DFT results

tetragonal In1 K1 O6 Ti2 in I-42m, P = 4 GPa | PET-MAD-S 1.6 (machine-learned potential) | volume: 11.0 Å³/atom
orthorhombic Lu2 Nb1 O8 Ta1 in C222, P = 3 GPa | DFT (PBE) | computed smallest direct gap: 2.346 eV
monoclinic Mo2 Se7 Te1 W2 in Cm | r²SCAN+rVV10 (remark: doubtful) | electron effective mass: 0.59 m_e
beta-cristobalite silica in I-42d | DFT (r2SCAN) | volume: 14.9 Å³/atom [expt.: SiO2 (P3221): volume 12.57 Å³/atom (diffraction)]
tetragonal C2 In2 Mn3 Re3 in P4mm | DFT (r2SCAN) (remark: not the ground state) | density of states within about 0.2 eV of the Fermi level: 0.706 states/eV per atom | spin polarisation near the Fermi level: -32.42 % | largest spin moment on one atom: 2.923 μB
NbRu in P4/mmm | PET-OMat-S (machine-learned potential) | lowest optical phonon at the zone centre (negative if imaginary): 142.2 cm⁻¹
bronze-phase titanium dioxide, (100) plane strained biaxially by +1.5% | GFN1-xTB (tight binding) | energy relative to the unstrained cell: 3.552 meV/atom | mean in-plane stress, positive in tension: 3.500 GPa
zinc-blende aluminum phosphide | PBE+D4 | volume: 20.2 Å³/atom
hexagonal Co2 K1 Zn9 in P6/mmm | LAK | density of states within about 0.4 eV of the Fermi level: 0.502 states/eV per atom
cubic Be4 O7 Te1 in F-43m, P = 12 GPa | DFT (LDA) | computed smallest direct gap: 1.391 eV
hexagonal Ge1 Hf1 Rh1 in P-62m, (0001) plane strained biaxially by +2.25% | DFT (LDA) | density of states within about 0.2 eV of the Fermi level: 0.793 states/eV per atom
trigonal Mg1 O4 Zn3 in P3m1, ε_biax = +1% in the (0001) plane, all other strains zero | DFT (r2SCAN) | energy relative to the unstrained cell: 2.381 meV/atom | mean in-plane stress, positive in tension: 3.243 GPa
tetragonal In2 Ni1 Sn1 in P4/mmm | PET-OMat-S (machine-learned potential) (remark: without LO-TO splitting) | highest zone-center phonon: 133 cm-1
MgZn5O6 in P3m1, -2% biaxial strain in the (0001) plane | DFT (PBEsol) | hole mass (harmonic mean over directions): 0.589 m_e | energy relative to the unstrained cell: 6.756 meV/atom | mean in-plane stress, positive in tension: -4.439 GPa
orthorhombic Mo1 O9 Re2 in Cmmm | MS2 (remark: doubtful) | density of states within about 0.4 eV of the Fermi level: 0.287 states/eV per atom
Mo1 O6 W1, two-dimensional (2D) nanosheet, -1.5% equibiaxial in-plane strain | revTPSS (remark: doubtful) | ionization potential: 8.16 eV
GaAl2Sb2As in Imm2 | HSE06@PBE | computed band gap: 1.03 eV
ilmenite cadmium metastannate, (0001) plane strained biaxially by -1% | PBEsol+D3 | computed band gap: 0.95 eV [expt.: unstrained CdSnO3 (ilmenite, R-3): band gap 3.07 eV]
tetragonal Ga2 Lu1 O6 Y1 in I-42m | MACE-MPA-0+D3(BJ) (machine-learned potential) | formation energy: -2.84 eV/atom
hexagonal Co1 Ru3 in P-6m2, (0001) plane strained biaxially by +1% | DFT (PBEsol) (remark: doubtful) | strain normal to the (0001) plane: -0.590 %
trigonal Cd4 Hg1 Se5 in P3m1, ordering with P3m1 symmetry, 20% of pairs unlike | DFT (r2SCAN) | computed smallest direct gap: 0.453 eV
rhombohedral C1 In2 S1 in R3m, (0001) plane strained biaxially by -2% | DFT (LDA) | volume: 19.5 Å³/atom
GaAlAsSb in R3m, -2% biaxial strain in the (10-10) plane | DFT (PBEsol) | energy relative to the unstrained cell: 8.461 meV/atom | mean in-plane stress, positive in tension: -2.608 GPa
orthorhombic O2 Pb1 S1 Ti1 in Amm2, P = 4 GPa | DFT (LDA) | volume: 14.6 Å³/atom